[r2SCAN+rVV10] KCuSe (Pnma, orthorhombic): mean atomic volume = 26.3 Å³/atom [lab value: KCuSe (P63/mmc): volume = 24.06 Å³/atom (diffraction)]